First-principles data

Within GW (G0W0 from PBE), WZ InP is found to have a calculated band-gap energy of 0.96 eV. In experiments on InP (P63mc), the band gap is 1.42 eV (nanostructure, 300 K, photoluminescence).